Simulation summary

## HfTeSe2S2 (P-1, #2)
TASK results
calculated electronic band gap: 1.3 eV

## Sc6Al2NO (Fm-3m, #225)
HSE results
calculated electronic band gap: 0.0 eV

## YVO4 (Cmcm, #63)
TM results
calculated electronic band gap: 3.3 eV
lab value: YVO4 (zircon, I41/amd): band gap = 3.8 eV (single crystal, optical absorption and reflectance)

## Cd2C (Fm-3m, #225)
DFT-LDA results
calculated electronic band gap: 0.0 eV

## RbSbTe2 (R-3m, #166)
HSE results
calculated electronic band gap: 1.1 eV

## MoN (P63/mmc), -0.5% uniaxial strain along [0001]
HSE results
calculated electronic band gap: 0.0 eV
lab value: unstrained MoN (phase not stated): band gap = 0 eV (a metal, no gap)

## IrAgCuAl (F-43m, #216), cell parameters taken from IrPdCuAl
HSE results
calculated electronic band gap: 0.0 eV

## Ca3Mg3N4 (C2, #5)
B1WC results
calculated electronic band gap: 1.7 eV

## KAlS3 (Cmc2_1, #36)
PBE0-1/3 results
calculated electronic band gap: 2.1 eV

## Mg2SiGeO6 (C2/m, #12)
LDA+U results
calculated electronic band gap: 3.7 eV

## Ca5Se4Te (I4/m, #87), (001) biaxial strain, ε = -2%
GGA-PBEsol results
calculated electronic band gap: 1.6 eV

## BaSrCa2N8 (P2, #3)
HSE03 results
calculated electronic band gap: 0.0 eV

## Cd4HgSeTe4 (I-4, #82)
r2SCAN+rVV10 results
calculated electronic band gap: 0.7 eV

## SrLa2YRu (P4/mmm)
HSE results
calculated electronic band gap: 0.0 eV

## RbNa2SbO4 (I-42m, #121), (001) biaxial strain, ε = +1%
HISS results
calculated electronic band gap: 5.3 eV

## K2AuAs (Cmcm, #63)
evGW0@r2SCAN results
calculated electronic band gap: 1.8 eV